Computed values

crystal & symmetry & system & expt. & theory & remark & result \\
\hline
cerium monosilicide (CeSi) & #62 & under uniaxial strain of -3% in the [010] direction & unstrained CeSi (Pnma): volume 24.42 Å³/atom (diffraction) & GGA-PBE & - & volume per atom 22.9 Å³ per atom \\
GST124 (GeSb2Te4) & #166 & - & - & GGA-PBE & doubtful & average DOS within approximately ±0.2 eV of the Fermi level 0.323 states/eV per atom \\
Cd2MnTe3 & #8 & under uniaxial strain of +3% in the [010] direction & - & GGA-PBEsol & - & distance from cadmium to the furthest atom in its first coordination sphere 2.810 Å; avg. transverse strain ε_T -1.092 % \\
thorium dodecaboride (ThB12) & #225 & - & - & DFT-LDA & - & average DOS within approximately ±0.4 eV of the Fermi level 0.133 states/eV per atom \\
Ag4Cu3Al & #25 & - & - & GGA-PBEsol & - & average DOS within approximately ±0.2 eV of the Fermi level 0.291 states/eV per atom \\
MoSeTe & #186 & - & - & rev-vdW-DF2 & - & D_calc 7.298 g cm⁻³; mean nearest-neighbor separation 2.612 Å \\
Pb3HfNb2O9 & #65 & (001)-plane biaxial strain: -2.4% & - & GGA-PBEsol & doubtful & energy relative to the unstrained structure 21.21 meV/atom \\
VSiC2 & #156 & - & - & optB86b-vdW & - & calculated band-gap energy 0.00 eV \\